Computed values

| Crystal | Symmetry | System | Method | Result | experimental value |
|---|---|---|---|---|---|
| Zr4SSe7 | Pm | - | r²SCAN+D3(BJ) | cell volume per atom 25.2 Å³/atom | - |
| hcp hafnium | - | - | DFT-PBEsol | Debye temperature derived from elastic moduli 242.0 K | Debye temperature 252 K (compiled low-temperature limit) |
| Rb2NaFe2F7 | I4/mmm | - | PBE+U | maximum atom-resolved spin moment 3.760 μB | - |
| CoNiSi4 | P4/mmm | at p = 6 GPa | DFT-PBEsol | lattice parameter a 3.736 Å; cell length c 5.273 Å; calculated density 5.189 g/cc; mean distance to the closest neighbouring atom 2.278 Å; shortest bond length from Co to its first coordination sphere 2.274 Å; maximum first-shell bond length around cobalt 2.274 Å | - |